{"compound": "Al4PN3", "space_group": "Cm, #8", "method": "HSE03", "calculated lowest direct band-gap energy E_dir [eV]": 1.121}
{"compound": "Al2SeS", "system": "nanosheet, keeping the Ga2SeS lattice", "method": "HSE06", "calculated lowest direct band-gap energy E_dir [eV]": 3.491}
{"compound": "rhombohedral potassium hexafluoroarsenate(V)", "method": "GW (G0W0 from PBE)", "calculated lowest direct band-gap energy E_dir [eV]": 9.725}
{"compound": "MgCdHf2O6", "space_group": "R3", "system": "+2.25% shear strain between [0001] and [11-20]", "method": "PBE", "calculated lowest direct band-gap energy E_dir [eV]": 3.578}
{"compound": "HfSiC2", "space_group": "P3m1, #156", "method": "WC", "calculated lowest direct band-gap energy E_dir [eV]": 1.142}
{"compound": "Ca4GeBr4", "space_group": "P-43m, #215", "method": "HSE06", "calculated lowest direct band-gap energy E_dir [eV]": 0.926}
{"compound": "SiO2", "space_group": "P3221", "system": "at 9 GPa", "method": "PBE+D3(BJ)", "calculated lowest direct band-gap energy E_dir [eV]": 6.403, "experiment": "SiO2 (P42/mnm) at ambient pressure: optical gap 8.75 eV (single crystal, 290 K, optical absorption threshold)"}
{"compound": "AgI", "space_group": "Fm-3m", "method": "GW (G0W0 from PBE)", "calculated lowest direct band-gap energy E_dir [eV]": 3.261, "experiment": "AgI (P63mc): band gap 2.8 eV"}
{"compound": "epsilon-molybdic anhydride", "system": "uniaxially strained by -0.8% along [010]", "method": "r2SCAN+rVV10", "calculated lowest direct band-gap energy E_dir [eV]": 3.243, "experiment": "MoO3 (orthorhombic alpha-MoO3, Pnma): smallest direct gap 3.2 eV (nanostructure, diffuse reflectance spectroscopy)"}
{"compound": "SnSi4C5", "space_group": "P3m1, #156", "system": "pressure: 3 GPa", "method": "PBEsol", "calculated lowest direct band-gap energy E_dir [eV]": 2.102}
{"compound": "MgCd3O4", "space_group": "Amm2", "method": "LDA", "calculated lowest direct band-gap energy E_dir [eV]": 0.304}
{"compound": "Ge3N4", "space_group": "P31c", "system": "at 4 GPa", "method": "LDA", "calculated lowest direct band-gap energy E_dir [eV]": 2.527}
{"compound": "hafnium(IV) silicate (HfSiO4)", "space_group": "P-421m, #113", "system": "pressure: 10 GPa", "method": "GLLB-SC", "calculated lowest direct band-gap energy E_dir [eV]": 6.113}
{"compound": "gallium monoarsenide (GaAs)", "system": "keeping the GaP lattice", "method": "PBE0", "calculated lowest direct band-gap energy E_dir [eV]": 2.914, "experiment": "unstrained GaAs (zincblende, F-43m): band gap 1.43 eV"}
{"compound": "alpha-NaH2N", "space_group": "Fddd, #70", "system": "uniaxial strain ∥ [001]: +4.5%, transverse dimensions constant", "method": "HSE06@PBE", "calculated lowest direct band-gap energy E_dir [eV]": 3.281}
{"compound": "HgCd3S3Se", "space_group": "P3m1", "method": "PBE0@PBE", "calculated lowest direct band-gap energy E_dir [eV]": 1.590}
{"compound": "CdPTe3", "space_group": "R-3", "method": "HSE03", "calculated lowest direct band-gap energy E_dir [eV]": 1.048}
{"compound": "PbSi4C5", "space_group": "I-4m2, #119", "method": "PBE0", "calculated lowest direct band-gap energy E_dir [eV]": 2.393}
{"compound": "SrCaH4", "space_group": "Cmc21, #36", "system": "pressure: 2 GPa", "method": "PBE", "calculated lowest direct band-gap energy E_dir [eV]": 2.258}
{"compound": "w-boron nitride", "method": "GW (G0W0 from PBE)", "calculated lowest direct band-gap energy E_dir [eV]": 10.27, "experiment": "BN (hexagonal (layered), P63/mmc): smallest direct gap 6.42 eV (film, 300 K, photocurrent excitation spectroscopy)"}
{"compound": "Ca2SiN2Cl2", "space_group": "C2/m, #12", "system": "pressure: 2 GPa", "method": "PBE", "calculated lowest direct band-gap energy E_dir [eV]": 3.185}
{"compound": "Ge2Bi2Te5", "space_group": "R3m", "system": "-1% uniaxial strain along [1-100]", "method": "rev-vdW-DF2", "remark": "doubtful: the gap is so narrow that the bands may be crossed or inverted", "calculated lowest direct band-gap energy E_dir [eV]": 0.359}
{"compound": "ScPb2TaO6", "space_group": "Pmm2", "method": "HSE06", "calculated lowest direct band-gap energy E_dir [eV]": 3.807}
{"compound": "Sr2CdTeO6", "space_group": "C2/m", "system": "on the lattice of Sr2MgTeO6", "method": "PBE", "calculated lowest direct band-gap energy E_dir [eV]": 2.240, "experiment": "unstrained Sr2CdTeO6 (P21/c): band gap 3.8 eV (powder, diffuse reflectance)"}
{"compound": "osmium monosilicide (OsSi)", "space_group": "P213, #198", "system": "keeping the FeSi lattice", "method": "GW (G0W0 from PBE)", "remark": "doubtful: the step to a band edge, which was taken from another method's bands, may not hold here", "calculated lowest direct band-gap energy E_dir [eV]": 0.444, "experiment": "unstrained OsSi (cubic, P213): band gap 0.34 eV"}
{"compound": "titanium(IV) oxide (TiO2)", "space_group": "P42/mnm, #136", "system": "keeping the GeO2 lattice", "method": "HSE06", "calculated lowest direct band-gap energy E_dir [eV]": 3.510, "experiment": "unstrained TiO2 (rutile, P42/mnm): smallest direct gap 3.2 eV"}
{"compound": "HfZr3O8", "space_group": "Pmmm, #47", "system": "pressure: 3 GPa", "method": "PBE0", "calculated lowest direct band-gap energy E_dir [eV]": 5.809}
{"compound": "WMo3Se8", "space_group": "Pmm2, #25", "method": "GW (G0W0 from PBE)", "calculated lowest direct band-gap energy E_dir [eV]": 1.590}
{"compound": "zirconium titanate (ZrTiO4)", "space_group": "R-3m, #166", "method": "GW (G0W0 from PBE)", "calculated lowest direct band-gap energy E_dir [eV]": 3.217, "experiment": "ZrTiO4 (alloy, Pbcn): band gap 3.65 eV (diffuse reflectance at room temperature)"}
{"compound": "Ge2STe", "space_group": "Pm, #6", "method": "GW (G0W0 from PBE)", "calculated lowest direct band-gap energy E_dir [eV]": 0.586}
{"compound": "wurtzite cadmium monosulfide", "space_group": "P63mc, #186", "method": "LDA (VWN)", "calculated lowest direct band-gap energy E_dir [eV]": 0.876, "experiment": "band gap 2.58 eV (at 1.3 K)"}
{"compound": "SnGeS3Se", "space_group": "P1, #1", "system": "+3% (001) biaxial strain, out-of-plane dimension fixed", "method": "optB86b-vdW", "calculated lowest direct band-gap energy E_dir [eV]": 1.957}